Simulation summary

* GaBNP (space group P3m1, #156): LDA formation energy from the elements -0.54 eV atom⁻¹
* ordered Ta<sub>0.75</sub>Nb<sub>0.25</sub>C (space group Pm-3m, #221): PBEsol wavenumber of the lowest-lying optical phonon at the Brillouin zone centre (negative if imaginary) 151.8 cm-1
* Ca3NSb (space group Pm-3m), -2% biaxial strain in the (111) plane: r²SCAN V/N 22.2 Å³/atom [measured: unstrained Ca3NSb (Pm-3m): volume 22.87 Å³/atom (diffraction)]
* rock-salt NaCl (space group Fm-3m): r²SCAN (remark: without LO-TO splitting) highest-frequency Γ mode without LO–TO splitting 182 cm-1 [measured: NaCl (Fm-3m): highest zone-centre phonon 164 cm⁻¹ (film, far-infrared transmission)]
* ZrTa2C3 (space group P-3m1): r²SCAN ρ(300 K) 20.7 uOhm cm
* c-boron nitride, -4.5% biaxial strain parallel to (001), zero out-of-plane strain: SevenNet-0+D3(BJ) (machine-learned potential) (remark: without LO-TO splitting) highest-frequency Γ mode without LO–TO splitting 905 cm-1 [measured: unstrained BN (F-43m): highest zone-centre phonon 1054 cm⁻¹]
* zinc-blende Si<sub>0.5</sub>Ge<sub>0.5</sub> (space group F-43m, #216), biaxial ε<sub>∥</sub> = -1%, (001) plane: LDA V/N 20.3 Å³/atom
* zinc-blende AlAs (space group F-43m), -3% uniaxial strain along [111]: TASK electron effective mass 0.31 m₀ [measured: unstrained AlAs (F-43m): electron mass 0.35 m_e (density-of-states, approximate)]
* half-Heusler ZrCoBi: PBEsol (remark: without LO-TO splitting) highest-frequency Γ mode without LO–TO splitting 223 cm-1
* BaAl<sub>4</sub> (space group I4/mmm, #139): r²SCAN phonon-limited basal-plane resistivity at 300 K 17.57 uOhm cm, ρ<sub>c</sub> (phonon-limited, 300 K) 64.32 uOhm cm, electron-phonon coupling constant λ 0.298, electron mean free path (EMFP) at 300 K 11.70 nm
* HfTi<sub>2</sub>N<sub>3</sub> (space group I4/mmm, #139): r²SCAN ρ<sub>0λ</sub> within the basal plane 5.976 10⁻¹⁶ Ω m², ν (Hill average) 0.233, longitudinal sound velocity v<sub>l</sub> (polycrystalline) 7.825 km s⁻¹, speed of sound (shear waves, polycrystal) 4.616 km s⁻¹, Debye characteristic temperature from elastic data 699.0 K
* GeCoSi (space group F-43m, #216): vdW-DF-cx DOS within ~0.2 eV of E<sub>F</sub> 0.457 states/eV per atom, Fermi velocity averaged over the Fermi surface 6.134 10⁵ m/s
* TaW<sub>3</sub> (space group Cmmm, #65): PBE theoretical E<sub>g</sub> 0.00 eV
* NaAsCO (space group R3m, #160): LDA electron effective mass 0.59 m₀
* α-tantalum hemicarbide, biaxial ε<sub>∥</sub> = -1.2%, (0001) plane: r²SCAN wavenumber of the lowest-lying optical phonon at the Brillouin zone centre (negative if imaginary) 124.2 cm-1, phonon-limited basal-plane resistivity at 300 K 14.90 uOhm cm, ρ<sub>c</sub> (phonon-limited, 300 K) 12.26 uOhm cm, electron-phonon coupling constant λ 0.193, electron mean free path (EMFP) at 300 K 18.24 nm [measured: unstrained Ta2C (P-3m1): resistivity 49 μΩ cm (293 K)]
* rock-salt sodium bromide (space group Fm-3m, #225), at 4 GPa: r²SCAN theoretical E<sub>g</sub> 5.43 eV [measured: NaBr (Fm-3m) at ambient pressure: optical gap 6.7 eV (lowest absorption peak)]